Calculated properties

- PbSeTeZn (R3m): GGA-PBE cell volume per atom 34.7 Å³ per atom
- Pd2GeSi (Pmn21), +1% uniaxial strain along [010]: PET-OMAD-S (machine-learned potential) cell volume per atom 15.2 Å³ per atom
- rock-salt indium phosphide: GFN1-xTB (tight binding) cell volume per atom 20.1 Å³ per atom; vs experiment: InP (F-43m): volume 25.41 Å³/atom (diffraction)
- CoNi$_3$Si$_4$ (R3), under biaxial strain of -1.5% in the (0001) plane: GGA-PBE cell volume per atom 11.1 Å³ per atom
- CrTa$_2$TiW$_2$ (C2/m): r²SCAN cell volume per atom 16.2 Å³ per atom
- BST50 (P4/mmm): GGA-PBE cell volume per atom 12.7 Å³ per atom
- ordered Zr$_{0.5}$Ti$_{0.5}$Ge (Cmmm): PET-OMAD-S (machine-learned potential) cell volume per atom 17.1 Å³ per atom
- HgCd4S5 (R3m): PET-OMat-S (machine-learned potential) cell volume per atom 26.3 Å³ per atom
- HfO$_8$TiZr$_2$ (C222): PW91 cell volume per atom 13.8 Å³ per atom
- CdO$_8$W$_2$Zn (P2): SevenNet-0 (machine-learned potential) cell volume per atom 12.4 Å³ per atom
- CrO$_6$S (I4/mmm), P = 7.5 GPa: GGA-PBE cell volume per atom 10.2 Å³ per atom
- Pb2SnTi3O9 (P-3m1): SevenNet-0 (machine-learned potential) cell volume per atom 12.5 Å³ per atom
- AsIn$_2$N (R3m): PET-MAD-S 1.6 (machine-learned potential) cell volume per atom 21.4 Å³ per atom
- O$_6$Si$_2$Ti (C2), under biaxial strain of +1% in the (100) plane: MACE-MPA-0 (machine-learned potential) cell volume per atom 15.5 Å³ per atom
- CdCu$_2$Se$_4$Si (I$\bar{4}$): GGA-PBEsol cell volume per atom 22.1 Å³ per atom
- L11 CuNi (R$\bar{3}$m), P = 4 GPa: GGA-PBEsol cell volume per atom 10.5 Å³ per atom